Calculated properties

Within r2SCAN+D3(BJ), NaLiC2 (sodium lithium carbide) (Imm2) ((010) plane strained biaxially by +3%) is found to have a harmonic average of the effective mass of holes over crystal directions of 2.071 m_e, an E_strain of 4.856 meV/atom and an average of the two in-plane principal stresses (tension taken as positive) of 1.686 GPa.
Within PBEsol, Sn2GeC (Pmm2) is found to have an atomic volume of 21.0 Å^3/atom.
Within SevenNet-l3i5 (machine-learned potential), IrCo5 (Amm2) (-2% biaxial strain in the (100) plane) is found to have an atomic volume of 11.3 Å^3/atom.
When InSb (zincblende, F-43m) at ambient pressure is measured, the highest zone-centre phonon is 179.6 cm⁻¹ (300 K, polarized micro-Raman). wurtzite InSb (P63mc) (pressure: 0.5 GPa) was studied in MACE-MPA-0 (machine-learned potential) (remark: without LO-TO splitting), where its highest-frequency Γ mode without LO–TO splitting equals 176 1/cm.
Within PBEsol, Ag3In3SnSb (silver indium tin antimonide) (Pmm2) (under uniaxial strain of +2.4% in the [010] direction) is found to have a lattice constant a of 4.364 Å, a lattice parameter b of 6.112 Å, a unit-cell parameter c of 6.946 Å, a calculated density of 8.143 g/cm^3, a mean nearest-neighbour (NN) spacing of 2.895 Å and a shortest center-to-vertex distance in the Ag coordination polyhedron of 2.823 Å.
ZrTiNb2N4 (zirconium titanium niobium nitride) (R3m) was studied in MS2 (remark: doubtful: it includes the strain energy of another functional's geometry), where its ΔEf equals -1.37 eV atom⁻¹.
Mn2SeTe (C222) (under uniaxial strain of -2% in the [001] direction) was studied in PBEsol, where its atomic volume equals 25.5 Å^3/atom.
In experiments on ZnS (F-43m), the band gap is 3.6 eV (sphalerite). Within GW (G0W0@PBE), zinc-blende ZnS (F-43m) is found to have a calculated minimum direct band gap of 3.132 eV.